First-principles data

Compound, Space group, Case, Method, Remark, Result, experimental value
PbSe2Zn, "R-3m, no. 166", in the PbZnS2 lattice, DFT-LDA, -, density of states within about 0.2 eV of the Fermi level 0.097 states/eV per atom, -
F2N2Sr2Zr, "I4/mmm, no. 139", at p = 10 GPa, DFT (PBE), -, volume 15.7 Å³/atom, -
tungstenite (tungsten disulfide), "P63/mmc, no. 194", -, optB88-vdW, -, volume 18.4 Å³/atom, volume = 17.68 Å³/atom (diffraction)
CN3Ti4, "Pmmm, no. 47", -, MACE-MPA-0 (machine-learned potential), without LO-TO splitting, highest zone-center phonon 668 cm-1, -
TaMoSe2Te2, P3m1, -, r2SCAN+rVV10, -, volume 24.1 Å³/atom, -
Cd2HgTe3, "P3m1, no. 156", -, PET-OMat-S (machine-learned potential), -, bulk modulus 34 GPa, -
ordered Mg0.5Zn0.5O, "P3m1, no. 156", "[1-100] axis strained by -1.5%, remaining dimensions unchanged", PET-OMAD-S (machine-learned potential), -, "energy relative to the unstrained cell 1.612 meV/atom; uniaxial stress, positive in tension -2.907 GPa", -
ordered Sn0.5Si0.5O2, "Cmmm, no. 65", "(001) biaxial strain, ε = +3%", CHGNet 0.3.0 (machine-learned potential), -, "energy relative to the unstrained cell 17.98 meV/atom; mean in-plane stress, positive in tension 9.035 GPa", -
Cr3NbN4, P4/mmm, -, revPBE, -, volume 9.8 Å³/atom, -
Ti2N2ClBr, Pmm2, -1.5% biaxial strain in the (001) plane, DFT-LDA, -, volume 16.2 Å³/atom, -
Cu2NiPbS4, I-4, +0.8% uniaxial strain along [001], revTPSS, -, density of states within about 0.2 eV of the Fermi level 0.651 states/eV per atom, -
Hf2S8SnTi, -, "2D sheet, +1.5% in-plane uniaxial strain perpendicular to the shortest lattice vector", DFT (PBEsol), -, electron affinity 5.75 eV, -